- monoclinic ordered Zr0.5Ti0.5Te2 (P2/m), ε_[001] = -2%, uniaxial: HSE06+D3(BJ) calculated band gap 0.00 eV
- 4H-silicon carbide, under biaxial strain of +1.5% in the (10-10) plane: OFR2 calculated band gap 2.02 eV; vs experiment: unstrained SiC (4H, P63mc): band gap = 3.2 eV (scanning tunnelling spectroscopy)
- AuAlSe2 (R-3m): M06-SX calculated band gap 2.11 eV
- cubic Hf3Sn (Pm-3n): optB88-vdW calculated band gap 0.00 eV
- monoclinic CuHgGaTe3 (Cm): r2SCAN calculated band gap 0.00 eV
- monoclinic ordered MgSi0.5Ge0.5O3 (C2/m): DD-r2SCANH calculated band gap 7.34 eV
- Sn3TeS3Se2 (P3m1): LDA calculated band gap 0.00 eV
- CaRhCoP2 (I-4m2), +4.5% shear strain between [110] and [001]: LDA calculated band gap 0.00 eV
- MgScCo2Ni2 (Imm2): r2SCAN+rVV10 calculated band gap 0.00 eV
- Ru5PdSi4 (P4/mmm): HSE06 calculated band gap 0.00 eV
- orthorhombic TiMo (Cmm2): HSE06 calculated band gap 0.00 eV
- trigonal B3PAsSb (P3m1): HSE06 calculated band gap 1.06 eV
- tetragonal V2Cu3 (I4/mmm), lattice parameters set to V2Co3 values: PBEsol calculated band gap 0.00 eV
- monoclinic NaLiCdO2 (C2/m), under biaxial strain of +1.5% in the (001) plane: GW (G0W0 from r2SCAN) calculated band gap 2.59 eV
- cubic Sn7C (P-43m): AM05+SOC calculated band gap 0.00 eV
- cubic Fr2AgAsCl6 (Fm-3m), under biaxial strain of -1.2% in the (001) plane: DD-RSH-CAM calculated band gap 2.94 eV
- InAlS3 (R3c), -1.5% uniaxial strain along [0001]: DSH calculated band gap 2.87 eV
- rhombohedral CaIn2SnO6 (R3), under an applied pressure of 3 GPa: r2SCAN calculated band gap 2.51 eV
- IBr (P21/c): HSE06+D3(BJ) (remark: doubtful: it relaxed to a cell whose proportions differ from the given one's by over 8%) calculated band gap 2.62 eV
- monoclinic Cs2ScBiTe4 (P2/m): HSE06 calculated band gap 2.06 eV
- Cu5In (P-62m): HISS calculated band gap 0.00 eV
- tetragonal yttrium oxyfluoride, under +3% shear between [110] and [001]: HSE06 calculated band gap 6.63 eV; vs experiment: unstrained YOF (R-3m): band gap = 7.2 eV (powder)
- rhombohedral molybdenum disulphide, ε_[0001] = +2%, uniaxial: TASK calculated band gap 1.19 eV
- tetragonal Bi2O2Se (bismuth oxyselenide) (I4/mmm): HSE06 calculated band gap 1.17 eV
- cubic ordered Mg0.5Zn0.5Ag (Fm-3m): N12-SX calculated band gap 0.00 eV
- tetragonal BeZn2CdS4 (P-42m): LDA calculated band gap 1.96 eV
- tetragonal In3Zn2Sn (P4/mmm), lattice parameters set to Mg3Zn2Sn values: PBEsol calculated band gap 0.00 eV
- rhombohedral YLiO2 (R-3m): HSE06 calculated band gap 4.90 eV
- orthorhombic MgCd2SSe2 (Immm): DD-RSH-CAM+SOC calculated band gap 1.37 eV
- orthorhombic Ta2O5 (tantala) (Cmmm), under +1.8% shear between [100] and [010]: r2SCAN calculated band gap 2.70 eV; vs experiment: unstrained Ta2O5 (phase not stated): band gap = 3.9 eV
- As2S2Te (R3m): HSE06 calculated band gap 1.23 eV
- triclinic PdAu4In (P-1): HSE06 calculated band gap 0.00 eV